Within PET-OMAD-S (machine-learned potential), Cs6 Cu4 K1 P4 Rb1 [No. 8] is found to have a bulk modulus B0 of 20 GPa.

Within PBEsol, Al4 Pt5 Rh1 [No. 123] (remark: doubtful) is found to have a density of electronic states g(E) within roughly 0.2 eV on either side of the Fermi level of 0.656 states/eV per atom.

Within PBEsol+DMFT, Co10 Cu2 Mo1 W3 [No. 123] (under an applied pressure of 7.5 GPa) is found to have a calculated electronic band gap of 0.00 eV.

Experimentally, unstrained Cu1 Na1 Se1 (P4/nmm) has a volume of 19.11 Å³/atom (diffraction). Within PBEsol, Cu1 Na1 Se1 [No. 67] (-1% (001) biaxial strain) is found to have an atomic volume of 24.3 Å3/atom.

Within DSH, Ge1 O12 Si3 Zn4 [No. 2] (under an applied pressure of 10 GPa) is found to have a calculated smallest direct gap of 7.012 eV.

Pt8 Rh1 [No. 139] was studied in HSE06, where its density of electronic states g(E) within roughly 0.2 eV on either side of the Fermi level equals 1.435 states/eV per atom.

Al3 Mg1 [No. 139] (in the unit cell of VAl₃) was studied in HSEsol, where its calculated electronic band gap equals 0.00 eV.

Cd3 Fe1 Y10 [No. 194] was studied in PBE, where its a equals 9.610 Å and its c equals 9.786 Å.

Li2ZnSiTe4 [I-4] was studied in PET-OMat-S+D3(BJ) (machine-learned potential), where its shear modulus (VRH average) equals 12.77 GPa, its VRH Young's modulus equals 33.96 GPa, its elastic stiffness constant C11 equals 44.61 GPa, its elastic stiffness constant C12 equals 24.74 GPa, its elastic stiffness constant C13 equals 29.49 GPa and its elastic stiffness constant C33 equals 42.11 GPa.

Within PBEsol, Na1 O3 Ru1 [No. 14] is found to have a bulk modulus B0 of 36 GPa.

Within PBEsol, Al2 Ce1 Ni1 [No. 63] is found to have an atomic volume of 17.9 Å3/atom.

In the lab, unstrained BiOBr (P4/nmm) shows a smallest direct gap of 3.0 eV (293 K, optical absorption). tetragonal bismuth(III) oxybromide [No. 129] ((001) biaxial strain, ε∥ = -4.5%, ε⊥ = 0) was studied in HSE06+D3, where its calculated smallest direct gap equals 3.986 eV, its median photon energy hν for optical transitions equals 7.107 eV, its energy relative to the unstrained structure equals 53.40 meV atom⁻¹ and its mean in-plane stress (negative in compression) equals -9.541 GPa.

Co1 Ni1 Sc6 [No. 47] (+2.4% strain applied along the [010] axis) was studied in PET-OMat-S (machine-learned potential), where its atomic volume equals 20.5 Å3/atom.

Within HSE06, VTe₂ (vanadium(IV) telluride) [No. 186] (+0.75% (0001) biaxial strain) is found to have a calculated electronic band gap of 0.00 eV.

Within r2SCAN, Ga1 Sb1 Sc2 [No. 63] (-1.2% strain applied along the [001] axis) is found to have an a of 4.177 Å, a b-axis lattice constant of 21.88 Å, a c of 3.976 Å, a crystallographic density Dx of 5.145 g/cc, a nearest-neighbor distance averaged over all atoms of 2.793 Å and a distance from Sc to its farthest first-shell neighbor of 3.236 Å.

When C4 N5 S3 (P-1) is measured, the volume is 13.91 Å³/atom (293 K, diffraction). C4 N5 S3 [No. 2] was studied in rVV10, where its atomic volume equals 13.6 Å3/atom.

Cd1 Cl6 Sn1 [No. 149] was studied in PBEsol, where its static dielectric constant ε0 equals 11.9.

Within r2SCAN, Ca1 Cd4 Sr5 [No. 123] (+1% (001) biaxial strain) is found to have an a of 4.094 Å, a c of 21.81 Å, a crystallographic density Dx of 4.216 g/cc, a nearest-neighbor distance averaged over all atoms of 3.553 Å, a min. Ca–1NN distance of 4.094 Å and a distance from Ca to its farthest first-shell neighbor of 4.151 Å.

S5 Se1 W3 [No. 156] was studied in r2SCAN+D3(BJ), where its heat of formation equals -0.91 eV per atom.

S1 Sb1 U1 [No. 139] was studied in MACE-MPA-0 (machine-learned potential) (remark: without LO-TO splitting), where its highest-frequency Γ mode without LO–TO splitting equals 263 cm-1.

Within r2SCAN, B3 Cs1 S5 [No. 1] (-1.5% strain applied along the [100] axis) (remark: doubtful) is found to have a directionally averaged hole effective mass (harmonic mean) of 2.156 m_0.

Within PBEsol, Br1 Ca2 H3 [No. 164] (+1.6% strain applied along the [0001] axis) is found to have an energy relative to the unstrained structure of 0.926 meV atom⁻¹ and a uniaxial stress σ (positive in tension) of 1.279 GPa.

Within r2SCAN, Hf2 N2 Se1 [No. 194] (-0.8% (0001) biaxial strain) is found to have a directionally averaged hole effective mass (harmonic mean) of 0.410 m_0, an energy relative to the unstrained structure of 2.365 meV atom⁻¹ and a mean in-plane stress (negative in compression) of -3.101 GPa.

SiGeO4 [I-4] was studied in QSGW, where its E_onset (α = 10 μm⁻¹) equals 10.69 eV, its R at 589 nm equals 3.133 %, its n(589 nm) equals 1.430, its extinction coefficient at 589 nm equals 0.000, its n(193 nm) equals 1.490 and its extinction coefficient at 193 nm equals 0.000.